Calculated properties

crystal; symmetry; theory; computed band gap [eV]; experimental value
tetragonal YB2C2; P4/mbm, #127; revTPSS; 0.00; band gap 0 eV (a metal, no gap)